Computed values

formula  space group  theory  transverse acoustic velocity v_T in polycrystalline form [km s⁻¹]  Debye temperature from elastic constants [K]  lab value
Y5GaN6  P2/m  DFT-PBEsol  3.904  541.1  -
Sb2Ga2S5Se  C2  DFT-PBEsol  1.836  211.0  -
MgCdZnSe3  P1  MACE-MPA-0 (machine-learned potential)  1.988  221.6  -
FeCo4Zn3  P4/mmm  DFT-PBEsol  3.033  450.9  -
Cu2In2Te3S  C2  PET-OMAD-S (machine-learned potential)  1.819  202.0  -
Cs3La2ScS6  Cm  DFT-PBEsol  2.194  236.2  -
Nb2MoAl9  Fmmm  DFT-PBEsol  4.565  604.2  -
Ti2Al5Ag  Amm2  EAM (force field)  2.317  300.2  -
AuCuGa2Te2Se2  C2  DFT-PBEsol  1.809  205.8  -
CuAuIn2Te4  I-4  SevenNet-0 (machine-learned potential)  1.273  133.7  -
Mo6SnPt  Pm-3  DFT (r2SCAN)  3.061  404.6  -
Y6AgAu3In2  I4mm  SevenNet-0 (machine-learned potential)  1.260  145.6  -
ST12 Ge  -  PET-OMAD-S (machine-learned potential)  2.429  294.2  Ge (Fd-3m): Debye temperature 374 K (compiled low-temperature limit); Ge (cubic, Fd-3m): transverse speed of sound 3.207 km/s (0 K)
Fe3MoAl2  P3m1  MACE-MPA-0 (machine-learned potential)  2.968  423.1  -
In2Ga5AlP8  P3m1  DFT-PBEsol  3.256  388.3  -
Mg2AgZn2Hg  C2/m  DFT-PBEsol  2.174  276.1  -